Crystal, Symmetry, Case, Functional, Remark, Result, measured
LaZr2NbO8, C2, -, r2SCAN, -, lattice parameter a 7.484 Å; unit-cell parameter b 10.72 Å; c lattice constant 5.292 Å, -
Hf6InN, R-3, "(11-20) surface, 8.4 Å film", PET-OMat-S (machine-learned potential), -, E_surf 1.77 J/m2, -
zirconium tritelluride, "P2₁/m, #11", "phosphorus substitutional on tellurium (P_Te) (site 3 of 3), 1 in 24", HSE06+D3(BJ), -, substitution energy 1.94 eV, -
Rb₂Hg₂SnI₄, "I4/mmm, #139", -, PBEsol, -, K0 16 GPa, -
BaCaRh₆Ge₄, "P6/mmm, #191", -, HSEsol, -, ω_max(Γ) of the simulation cell 318.9 cm-1, -
TiMo₃S₂Te₆, "Pm, #6", "bismuth substitutional on molybdenum (Bi_Mo) (next to 2 S and 4 Te), 1 in 6", r2SCAN+rVV10, -, electronic density of states near the Fermi level (within about 0.4 eV) 0.555 states/eV per atom, -
AgCuInGaSe₄, "I4̄, #82", "zinc substitutional on indium (Zn_In), 1 in 4", HSE06, doubtful: it includes the strain energy of another functional's geometry, substitution energy 0.75 eV, -
Ca₂AgIn₈, "P4/mmm, #123", -, r2SCAN, -, electronic density of states near the Fermi level (within about 0.4 eV) 0.409 states/eV per atom, -
PbSn₂S₂Se(100) surface, "Cmc2₁, #36", 11.3 Å film, HSE06, -, calculated band gap 1.25 eV, -
MoCuAl₁₀, "P1̄, #2", "neutral molybdenum-on-aluminum antisite (Mo_Al) (next to 9 Al and 3 Mo), 36-atom cell", PBEsol, -, electronic density of states near the Fermi level (within about 0.4 eV) 0.512 states/eV per atom, -
Cs₂PbCl₂Br₂(100) surface, "I4/mmm, #139", 8.4 Å film, r2SCAN+SOC, doubtful: it includes the strain energy of another functional's geometry, E_surf 0.14 J/m2, -
Ti₄As₃, "I4̄3d, #220", "neutral arsenic-on-titanium antisite (As_Ti), 28-atom cell, As-rich", PET-OMat-S (machine-learned potential), -, formation enthalpy 0.91 eV, -
Ni₂Sn₃, "R3̄c, #167", -, EV93, -, calculated band gap 0.00 eV, -
CdHgZn₆TeSe₇, "Cm, #8", -, MACE-MPA-0 (machine-learned potential), -, formation energy per atom -0.60 eV/atom, -
V₂CdBr₆, -, "neutral bromine monovacancy (v_Br) (next to 1 Cd and 2 V) in a sheet, 27-atom cell, from the pure elements", LDA, not the ground state; doubtful: it includes the strain energy of another functional's geometry, formation enthalpy 3.41 eV, -
CrRu₂(101̄0) surface, "P6₃/mmc, #194", 7.1 Å film, r2SCAN, doubtful, net magnetic moment μ 0.25 μ_B/atom, -
Mg2Cd2HgTe5, C2, "neutral Mg vacancy, 30-atom cell", HSE06, "doubtful: the run may have ended in a false, metastable or unconverged electronic or spin state", calculated widest band gap in the vicinity of the Fermi level 1.726 eV; calculated energy of the lowest unoccupied state relative to the highest occupied state 0.000 eV, -
Cs₅HF₄(110) surface, "I4/m, #87", 20.1 Å film, r2SCAN, -, IP 3.12 eV, -
BaOsCoO₆(112̄0) surface, "P312, #149", 10.2 Å film, PBEsol, -, E_surf 0.79 J/m2, -
SrIrGe₃, "I4mm, #107", -, PBEsol, -, formation energy per atom -0.58 eV/atom, -
Hf₂SSe₃, "P2/m, #10", "2D slab, 2 layers", HISS+SOC, -, calculated band gap 1.44 eV, "bulk Hf2SSe3 (alloy, P-3m1): band gap 1.35 eV (300 K, optical absorption edge)"
Ni₆AuZn₅, "P2/m, #10", "neutral gold-on-nickel antisite (Au_Ni) (next to 2 Au, 4 Ni and 6 Zn), 24-atom cell", HSE06, -, electronic density of states near the Fermi level (within about 0.4 eV) 0.233 states/eV per atom, -
Al₃B₃N₃SbP₂, "P31m, #157", -, vdW-DF3-opt2, -, conduction-band effective mass 0.28 m_e, -
BaPt₂In(101̄0) surface, "P6₃/mmc, #194", 8.0 Å film, r2SCAN+SOC, doubtful, electronic density of states near the Fermi level (within about 0.2 eV) 0.570 states/eV per atom, -